CuKSe (P63/mmc) was studied in HSE06, where its calculated direct gap E_g^dir equals 1.30 eV, its D_calc equals 4.08 g cm⁻³ and its decomposition energy (negative if stable) equals -24 meV atom⁻¹.

Cr4SiS8 (F-43m) was studied in r2SCAN, where its D_calc equals 3.41 g cm⁻³, its decomposition energy (negative if stable) equals 47 meV atom⁻¹ and its cohesive energy equals 4.18 eV/atom.

Ir2InLuS6 (R3) was studied in r2SCAN, where its bulk modulus equals 110 GPa.

BaSrCl4O4 (Pmn21) was studied in HSE06, where its calculated energy gap equals 6.80 eV.

Within r2SCAN, ScZrAl2 (Amm2) is found to have a volume per atom of 19.8 Å^3/atom.

Within HSE06, YKS2 (R-3m) is found to have a calculated direct gap E_g^dir of 4.10 eV.

Hg2NaAsBr2 (I-42d) was studied in r2SCAN+rVV10, where its net magnetization equals 0.00 Bohr magnetons per atom.

Within diffusion Monte Carlo on cohesion (with LDA's fixed nodes), ZrP2S6 (P42/m) is found to have a cohesive energy E_coh from diffusion quantum Monte Carlo of 4.17 eV/atom.

Within HSE06, VSbO3 (R-3) is found to have a calculated direct gap E_g^dir of 2.64 eV.

Within r2SCAN, RhY3 (Pnma) is found to have a net magnetization of 0.13 Bohr magnetons per atom.

Within r2SCAN, Li2Gd3Mg13Ru2 (P4/mmm) is found to have a D_calc of 3.76 g cm⁻³, a decomposition energy (negative if stable) of 23 meV atom⁻¹, a cohesive energy of 2.59 eV/atom and a D(E_F) of 0.40 per eV per atom.

Within r2SCAN, Mn3Se4 (Cmmm) is found to have a volume per atom of 21.2 Å^3/atom.

lithium cobalt vanadium oxide (LiCoVO4) (Imma) was studied in r2SCAN, where its E_form equals -2.18 eV/atom.

Within r2SCAN, PbAuCa (Pnma) is found to have a volume per atom of 25.3 Å^3/atom.

ZrW2 (Fd-3m) was studied in PBE, where its E_form equals -0.14 eV/atom.

Within r2SCAN+rVV10, Rb2O (R-3m) is found to have a D_calc of 3.82 g cm⁻³, a decomposition energy (negative if stable) of 48 meV atom⁻¹ and a cohesive energy of 2.56 eV/atom. As measured, Rb2O (cubic, Fm-3m) has a density of 4 g/cm³ (298 K) and a cohesive energy of 2.569 eV per atom (0 K).

NiNa3O3 (C2/m) was studied in r2SCAN, where its net magnetization equals 0.00 Bohr magnetons per atom.

Within r2SCAN+rVV10, silicon diarsenide (SiAs2) (P-4) is found to have a volume per atom of 21.8 Å^3/atom. In the lab, SiAs2 (Pa-3) shows a volume of 18.21 Å³/atom (diffraction).

SnPd3La3P2 (P63/mmc) was studied in r2SCAN, where its net magnetization equals 0.00 Bohr magnetons per atom.

Within r2SCAN, ZnBa (Cmcm) is found to have a D_calc of 4.46 g cm⁻³, a cohesive energy of 1.90 eV/atom and a D(E_F) of 1.02 per eV per atom.

Within PBE, CoFeHf2As2 (I-42d) is found to have a D_calc of 10.36 g cm⁻³, a decomposition energy (negative if stable) of 121 meV atom⁻¹, a cohesive energy of 5.40 eV/atom and a D(E_F) of 0.62 per eV per atom.

LiSiBO4 (I-4) was studied in r2SCAN, where its volume per atom equals 9.4 Å^3/atom. Experimentally, it has a volume of 9.29 Å³/atom (diffraction).

Au3KPo2 (P-3m1) was studied in r2SCAN+rVV10, where its bulk modulus equals 20 GPa.

Within r2SCAN+rVV10, TlInS2-III (P63/mmc) is found to have a D_calc of 6.71 g cm⁻³, a decomposition energy (negative if stable) of -44 meV atom⁻¹ and a cohesive energy of 3.50 eV/atom.

Within PBE, manganese germanium phosphide (MnGeP2) (I-42d) is found to have a volume per atom of 20.3 Å^3/atom.

Within r2SCAN+rVV10, BiAu3I6 (C2/m) is found to have a volume per atom of 36.7 Å^3/atom.

Within r2SCAN, Os3RhSi4 (R3) (remark: the magnetic order is undecided) is found to have a highest magnetic moment on any atom of 0.22 μ_B, a μ_0M_s of 0.09 T, a magnitude of the spin polarisation of the Fermi-level density of states of 22 % and an energy of the lowest non-ferromagnetic order relative to the ferromagnetic state of 4 meV per magnetic atom.

ZnLi2Ge (F-43m) was studied in PBE, where its E_form equals -0.33 eV/atom.

Within r2SCAN, Na2LiGe (F-43m) is found to have a net magnetization of 0.00 Bohr magnetons per atom.

Within r2SCAN, Ga2NiMg (Cmcm) is found to have a bulk modulus of 95 GPa.

Within r2SCAN+U fit to orders, Monte Carlo, cobalt(III) fluoride (CoF3) (C2/c) is found to have a Néel temperature T_N from a fit to the energies of magnetic orderings of 371 K. In experiments on CoF3 (perovskite), the Néel temperature is 460 K.

Rb2CrF4 (P4/mmm) was studied in HSE06, where its calculated direct gap E_g^dir equals 4.32 eV and its D_calc equals 3.24 g cm⁻³.